Calculated properties

crystal, symmetry, case, theory, remark, result, experimental value
orthorhombic ordered In0.5Ga0.5P0.5As0.5, Pmm2, under biaxial strain of +0.75% in the (001) plane, DFT (LDA), -, atomic volume 23.6 Å3/atom, -
B2 AlRu, Pm-3m, on the lattice of TiRu, DFT-PBEsol, -, incompressibility 162 GPa, unstrained AlRu (Pm-3m): bulk modulus 208 GPa
monoclinic MoSn2Se6, C2/m, -, rVV10, not the ground state, ΔE_f -0.28 eV/atom, -
w-BN, P6_3mc, at a pressure of 2 GPa, B3LYP, -, theoretical direct band gap 10.42 eV, "BN (hexagonal (h-BN), P63/mmc): smallest direct gap 6.45 eV (film, doped, 300 K, photocurrent excitation spectroscopy)"
NiPd, Pm-3m, at 1.5 GPa, PW91, -, magnetic moment per atom 0.41 μ_B/atom, -
α-Mg3Sb2, -, -, PBEsol+D3(BJ), without LO-TO splitting, maximum zone-center phonon frequency (no LO-TO splitting) 260 1/cm, -
orthorhombic NbWSi4, Cmmm, -, r2SCAN+rVV10, -, density of electronic states g(E) within roughly 0.2 eV on either side of the Fermi level 0.246 states/eV per atom, -
orthorhombic BiSbSe3, Pnma, -, HSE06@PBE, -, theoretical energy gap 1.29 eV, -
orthorhombic Al2NP, Pmc2_1, -, DFT (r2SCAN), -, incompressibility 134 GPa, -
B11 ZrAg, P4/nmm, -, DFT-PBEsol, -, lowest ω_opt(Γ) (< 0 if imaginary) 129.0 1/cm, -
β-Si3N4, -, initial symmetry P63/m, PBE+D3(BJ), -, theoretical energy gap 4.31 eV, Si3N4 (amorphous): band gap 5.0 eV (298 K)
zinc-blende CdS, F-43m, +2% strain applied along the [001] axis, PBE+D3(BJ), doubtful, ⟨ε_∞⟩ 6.278; directionally averaged long-wavelength refractive index 2.506, "unstrained CdS (hawleyite, F-43m): refractive index 2.5 (at 589 nm); unstrained CdS (zincblende, F-43m): electronic permittivity 5.27"
ScVTe10, -, sheet, DFT-PBEsol, -, density of electronic states g(E) within roughly 0.2 eV on either side of the Fermi level 0.390 states/eV per atom; spin polarization near the Fermi level 36.63 %; maximum site-projected spin moment 1.070 μB, -
monoclinic GeSi2, C2/m, under biaxial strain of -1.5% in the (001) plane, GFN1-xTB (tight binding), -, atomic volume 22.4 Å3/atom, -
GeSb2S2Te2, Cm, -, mBJ, -, theoretical energy gap 0.18 eV, -
orthorhombic TiVGe2Si2, F222, -, PET-OMAD-S (machine-learned potential), -, ΔE_f -0.48 eV/atom, -
orthorhombic AgCuO, Cmme, +2.4% strain applied along the [001] axis, hybrid DFT (HSE06), "doubtful: the step to a band edge, which was taken from another method's bands, may not hold here", theoretical energy gap 1.50 eV, -
monoclinic Al4AsN3, Cm, -, DFT (r2SCAN), -, atomic volume 13.0 Å3/atom, -
MnOsPtGa, R3m, -, PET-OMat-S (machine-learned potential), -, atomic volume 14.4 Å3/atom, -
Pt, Fm-3m, -, SCAN, -, atomic volume 14.8 Å3/atom, volume 15.08 Å³/atom (diffraction)
Ta3W2Ru5, P2/m, at 12 GPa, LDA (VWN), -, density of electronic states g(E) within roughly 0.2 eV on either side of the Fermi level 0.613 states/eV per atom, -
rhombohedral ZnSiN2, R3m, -, PBE+D3(BJ), -, C13 91.68 GPa; C33 369.6 GPa; C44 76.90 GPa, -
tetragonal ordered Cs0.5Rb0.5PbCl3, P4/mmm, -, DFT-PBE, -, atomic volume 37.9 Å3/atom, -
orthorhombic PbZrO3, Amm2, -, DFT (LDA), -, theoretical energy gap 2.50 eV, -